DFT results

## Ca2Mn2O2SeS in Cm, at 300 K
r2SCAN results
heat-carrier mean free path (median): 31 nm
median group velocity v$_{g}$ of the heat carriers: 2.5 km s⁻¹
median τ of heat-carrying phonons: 11 ps

## Ba1 Mo2 O14 P4 in C2/c
r²SCAN+U results
constant-volume specific heat capacity at 298 K: 0.501 J/(g K)

## NiSO4 in Cmcm
r²SCAN+U and HSE06 results
optical dielectric constant: 2.99
ionic dielectric constant: 3.33
refraction index: 1.73
optical birefringence: 0.024
reflectance in the transparent region below the gap: 0.071
α$_{el}$: 6.11 Å³ per formula unit
observed: refractive index = 1.695 (powder, at 589 nm, least principal value, grain immersion in white light)

## Ag1 La1 O7 Ta2 in I$\bar{4}$m2
r2SCAN results
remark: signs depend on the cell's orientation
second harmonic generation (SHG) coefficient d$_{31}$: -1.48 pm/V

## Ag2 Se4 Si1 Sr1 in I222
r²SCAN+rVV10 results
highest phonon frequency ω$_{max}$: 430 cm^-1
highest LO phonon frequency at Γ: 428 cm^-1
mean vibrational frequency: 145 cm^-1
Debye temperature from the first moment of the phonon density of states: 278 K
width of the widest forbidden frequency range between phonon bands: 174 cm^-1
zero-point energy: 26.9 meV atom⁻¹

## Ge1 P2 Se6 in R3, p-type carriers
r²SCAN + SOC results
remark: The undoped crystal's own electrons and holes change the coefficient by 10 μV/K or more up to 10¹⁸ per cm³ at 600 K and up to 10²⁰ at 900 K, and the second set's often at heavier doping and lower temperature too. Those values, of which some even have their sign reversed, hang on the gap, and on giving electrons and holes the same relaxation time. r2SCAN usually makes a gap too narrow. HSE06 gives these bands a gap of 1.01 eV
Seebeck coefficient at 900 K and a carrier concentration of 1e+18 cm⁻³: -195 μV/K
Seebeck coefficient at 900 K and a carrier concentration of 1e+19 cm⁻³: 73 μV/K
Seebeck coefficient at 900 K and a carrier concentration of 1e+20 cm⁻³: 404 μV/K
Seebeck coefficient at 900 K and a carrier concentration of 1e+21 cm⁻³: 225 μV/K

## Fe1 H8 Mg2 Sr1 in P$\bar{3}$m1
r2SCAN results
distance to the convex hull: 0.0 meV atom⁻¹
cohesive energy: 2.82 eV atom⁻¹
ρ$_{calc}$: 2.94 g/cm^3

## Rb2Ni3S4 in Fmmm, at 300 K
r2SCAN results
wavenumber below which modes carry 50% of the heat in a polycrystal with 100 nm grains: 69 cm^-1
wavenumber below which modes carry 90% of the heat in a polycrystal with 100 nm grains: 177 cm^-1